Calculated properties

Formula, Symmetry, System, Method, Remark, Result, expt.
PdNiSi, #129, -, DFT (PBEsol), -, reflectance at 589 nm 52.62 %; refractive index at 589 nm 2.800; extinction coefficient at 589 nm 3.033; refractive index at 193 nm 1.673; extinction coefficient at 193 nm 1.926, -
Au2Ti, #139, -, DFT (PBEsol), -, volume 16.6 Å³/atom, volume 16.74 Å³/atom (diffraction)
AlSiSb, #156, -, DFT (r2SCAN), -, calculated band gap 0.33 eV, -
cubic CaGeO3 perovskite, -, -, DFT (r2SCAN), -, mean electron effective mass 0.23 m_e, -
GaAg2Ba, #166, -, DFT (PBEsol), -, formation energy -0.26 eV/atom, -
Mg2C3, #12, -, DFT (r2SCAN), -, formation energy 0.03 eV/atom, "Mg2C3 (hexagonal): formation enthalpy 79.5 kJ/mol, or 0.1648 eV/atom (298.15 K)"
NiCoFe2, #47, -, DFT-LDA, -, calculated band gap 0.00 eV, -
PtNbSe3Te, #156, -, rVV10, -, formation energy -0.44 eV/atom, -
In4P2AsSb, I-4, -, DFT (r2SCAN), -, hole mass (harmonic mean over directions) 0.086 m_e, -
CdNiSn2N4, P2221, 2 + 2 superlattice, DFT (PBEsol), -, reflectance at 589 nm 25.42 %; refractive index at 589 nm 2.595; extinction coefficient at 589 nm 0.997; refractive index at 193 nm 2.119; extinction coefficient at 193 nm 1.374, -
Pt6FeCr, #123, 1 + 1 superlattice, PBEsol+SOC, -, net magnetic moment 0.88 μB/atom, -
AuBaP, #119, -, SevenNet-l3i5 (machine-learned potential), -, formation energy -0.88 eV/atom, -
Co3Mn, #123, -, BLYP, doubtful: it includes the strain energy of another functional's geometry, formation energy 0.08 eV/atom, -
wurtzite ZnO, #186, -, optB86b-vdW, -, bulk modulus 139 GPa, "bulk modulus 143 GPa (hexagonal, polycrystal, 293 K)"
Pt2TiSe3S3, #148, 2 + 2 superlattice, rev-vdW-DF2, doubtful, mean electron effective mass 1.07 m_e, -
Heusler FeCo2Ge, Fm-3m, -, DFT (r2SCAN), -, volume 11.6 Å³/atom, -
Nb3TaTiMo2, R3m, 1 + 1 superlattice, DFT (r2SCAN), -, density of states within about 0.4 eV of the Fermi level 1.032 states/eV per atom, -
HfCrC2, #141, -, DFT (PBEsol), -, density 10.16 g/cm³; mean distance to the nearest neighbour 2.102 Å; lattice constant a 4.389 Å; lattice constant c 8.636 Å; mean distance from C to its 6 nearest neighbours 2.184 Å, -
NaLiSc2S4, P3m1, 2 + 2 superlattice, AM05, -, hole mass (harmonic mean over directions) 0.514 m_e, -
GaNbTaC, #6, 1 + 1 superlattice, vdW-DF3-opt1, doubtful: it includes the strain energy of another functional's geometry, formation energy -0.59 eV/atom, -
RhPtCa2Si2, #11, 2 + 2 superlattice, DFT (PBEsol), -, formation energy -0.85 eV/atom, -
SnHgSe2, -, sheet, rVV10, doubtful, ionization energy 5.09 eV, -
CaSrGe2N2, #99, 1 + 1 superlattice, DFT (r2SCAN), -, formation energy -0.71 eV/atom, -
GaAlSSe2, #44, 1 + 1 superlattice, DFT (PBEsol), -, volume 27.1 Å³/atom, -